chrysene (C₁₈H₁₂), at p = 1.5 GPa; LDA; electron band mass: 1.09 m_e
Na2MnSiSe4 (P-4); mBEEF; net magnetization: 0.00 Bohr magnetons per atom
Zn₆Se₄TeS (C222); Stillinger-Weber (force field) (remark: without LO-TO splitting); highest-frequency Γ mode without LO–TO splitting: 415 cm^-1
Ti₃NbRu₃Co (Amm2); MACE-MPA-0 (machine-learned potential); V/N: 14.6 A^3/atom
In3Al2As2Sb3 (R3m), -1% biaxial strain in the (0001) plane; r2SCAN; V/N: 29.6 A^3/atom
Mg₂Y₂O₅ (P6₃/mmc), same cell size and shape as Mg₂Sc₂O₅; r2SCAN; K_0: 222 GPa
ordered SnS₀.₈Se₀.₂ (I4/m); PBEsol; V/N: 24.3 A^3/atom
GaIn₂N₃ (Imm2); PBEsol (remark: doubtful: the gap is so narrow that the bands may be crossed or inverted); calculated energy band gap: 0.02 eV
PbO₂ (I4₁/amd), (100)-plane biaxial strain: +2%; HSEsol; V/N: 15.7 A^3/atom [experiment: unstrained PbO2 (P42/mnm): volume = 13.87 Å³/atom (diffraction)]
SrLa₃Mg₄ (I4₁/amd); r2SCAN+SOC; near-Fermi-level density of states (DOS, window half-width ≈ 0.4 eV): 1.006 states/eV per atom
AlSe₂ (P6₃/mmc); rev-vdW-DF2; relative total energy (P1 phase taken as zero): 176.7 meV atom⁻¹
Zr₂C (P-3m1); r2SCAN; formation energy: -0.73 eV atom⁻¹